First-principles data

Calculations on AgInC$_4$P$_2$N$_2$ (Cmm2, #35) with HSE06 hybrid DFT yield a theoretical direct band gap of 4.359 eV.

Calculations on Hf3TiC4 (Pm-3m) with DFT (PBEsol) yield a volume of 12 A^3/atom.

With HSE06 hybrid DFT, we obtain for ordered Cd$_{0.4}$Hg$_{0.4}$Zn$_{0.2}$S (R3m, #160) ((0001) in-plane biaxial strain of -0.75%) a minimum optical phonon frequency ω$_{min}$ at the Γ point (imaginary modes negative) of 23.73 cm-1.

Calculations on ordered Mg$_{0.5}$Zn$_{0.5}$O (Pmmn, #59) ((100) in-plane biaxial strain of -1.5%) with DFT (PBEsol) yield a volume of 9 A^3/atom.

Calculations on ordered TiSi$_{0.75}$Ge$_{0.25}$Te (I$\bar{4}$2m, #121) with vdW-DF3-opt2 (remark: doubtful: it relaxed to a cell whose proportions differ from the given one's by over 8%) yield a volume of 20 A^3/atom.

Calculations on ordered Sn$_{0.5}$Ge$_{0.5}$ (P$\bar{6}$m2, #187) (+1.5% [0001] uniaxial strain, lateral dimensions fixed) with r2SCAN meta-GGA yield a DOS within ~0.2 eV of E$_F$ of 0.026 states/eV per atom, a ΔE vs. the undeformed cell of 2.452 meV/atom and a uniaxial stress σ (positive in tension) of 1.810 GPa.

Calculations on Rb$_2$CuAgZn$_2$Se$_4$ (C2/m, #12) (-2.4% [100] uniaxial strain, lateral dimensions fixed) with HSE06 hybrid DFT yield a theoretical E$_g$ of 2.7 eV.

Calculations on Zr$_4$AlC$_2$Sb (P$\bar{6}$m2, #187) with DFT-LDA yield a volume of 17 A^3/atom.

With HSE06 hybrid DFT, we obtain for NbTi$_3$C$_4$ (Pmmm, #47) a DOS within ~0.2 eV of E$_F$ of 0.180 states/eV per atom.

With r2SCAN meta-GGA, we obtain for Nb$_3$WO$_8$ (Pm$\bar{3}$m, #221) (under uniaxial strain of +1.6% in the [111] direction) a volume of 10 A^3/atom.

Calculations on Ca$_2$ZnO$_3$ (C2/m, #12) with Hartree-Fock yield a theoretical direct band gap of 13.26 eV.

With PET-OMat-S (machine-learned potential), we obtain for MoSnS$_4$ (I$\bar{4}$, #82) a volume of 32 A^3/atom.

Calculations on AgCuAl$_2$S$_4$ (I$\bar{4}$2m, #121) with r2SCAN+rVV10 yield a hole effective mass (harmonic mean over directions) of 0.689 m₀.

Calculations on chalcopyrite MgSiN$_2$ (I$\bar{4}$2d, #122) with DFT (PBEsol) yield a minimum optical phonon frequency ω$_{min}$ at the Γ point (imaginary modes negative) of 292.0 cm-1, an average lattice thermal conductivity at 300 K of 58.84 W m⁻¹ K⁻¹, a lattice contribution to the thermal conductivity normal to the c axis at 300 K of 61.06 W m⁻¹ K⁻¹, a lattice thermal conductivity κ$_L$ along c at 300 K of 54.39 W m⁻¹ K⁻¹ and a mean κ$_{lat}$ of the monoisotopic crystal at T = 300 K of 62.44 W m⁻¹ K⁻¹. In experiments on MgSiN2 (Pna21), the thermal conductivity is 23 W/(m K) (ceramic, 300 K), the thermal conductivity is 21.9 W/(m K) (ceramic) and the thermal conductivity is 23 W/(m K) (polycrystal, 300 K).

With optB88-vdW, we obtain for BaPbS2 (Pm) a CBM effective mass of 0.29 m₀.

Calculations on SrRu2Ge2 (I4/mmm) with rev-vdW-DF2 yield a volume of 20 A^3/atom.

Calculations on LuSeF (P4/nmm, #129) with r2SCAN+D3(BJ) yield a volume of 17 A^3/atom.

With vdW-DF, we obtain for Ir$_5$Ni (P4/mmm, #123) a DOS within ~0.2 eV of E$_F$ of 1.196 states/eV per atom.

Calculations on Ag$_3$NbSeTe$_3$ (R3m, #160) with DFT (PBEsol) yield an elastic-constant Debye temperature T$_D$ of 152.6 K.

Calculations on Rb3AuSeS (R3c) with HLE16 (remark: doubtful) yield a hole effective mass (harmonic mean over directions) of 8.189 m₀.

Calculations on BeCd$_2$ZnSe$_4$ (R3m, #160) with HISS+SOC yield a theoretical E$_g$ of 2.2 eV.

With DFT (PBEsol), we obtain for ZrAuIn (F$\bar{4}$3m, #216) ((111) in-plane biaxial strain of -2.25%) a theoretical direct band gap of 0.372 eV.

With HSE06+D3(BJ), we obtain for CdPbSeTe (P3m1, #156) (under an applied pressure of 4.5 GPa) a theoretical direct band gap of 0.629 eV.

With HSE06 hybrid DFT, we obtain for ordered Hf$_{0.5}$Ti$_{0.25}$Zr$_{0.25}$N (P2/m, #10) a formation enthalpy of -1.8 eV/atom.

Calculations on BaSn$_2$F$_6$ (Immm, #71) with optB88-vdW yield a volume of 18 A^3/atom.

Calculations on ordered CuIn$_{0.5}$Al$_{0.5}$S$_2$ (I$\bar{4}$2m, #121) (-4.5% [001] uniaxial strain, lateral dimensions fixed) with HISS yield a theoretical direct band gap of 2.518 eV, a ΔE vs. the undeformed cell of 13.39 meV/atom and a uniaxial stress σ (positive in tension) of -4.965 GPa.

With DFT (PBEsol), we obtain for Zr2SnGeO8 (Cmmm) an ε$_s$ of 22.

Calculations on LaGe (P2$_1$/m, #11) with LAK yield a DOS within ~0.4 eV of E$_F$ of 0.702 states/eV per atom.

With HSE06 hybrid DFT, we obtain for ordered Hg$_{0.4}$Cd$_{0.6}$S$_{0.8}$Se$_{0.2}$ (R3m, #160) a theoretical E$_g$ of 0.8 eV.

Calculations on Mg3Cu3S4Te2 (P3m1) with r2SCAN meta-GGA yield a minimum optical phonon frequency ω$_{min}$ at the Γ point (imaginary modes negative) of 18.02 cm-1.

Calculations on YbMn$_2$Sb$_2$ (P$\bar{3}$m1, #164) with r2SCAN meta-GGA yield a magnetization M of 0.0 μ_B/atom.

Calculations on NaLiTeO4 (I-4) with HSE06 hybrid DFT yield an a-axis length of 5.345 angstrom, a mass density of 3.176 g/cc, an avg. NN distance r$_{NN}$ of 1.915 angstrom, a shortest center-to-vertex distance in the Te coordination polyhedron of 1.811 angstrom and a longest Te–neighbour distance in the first coordination sphere of 1.811 angstrom.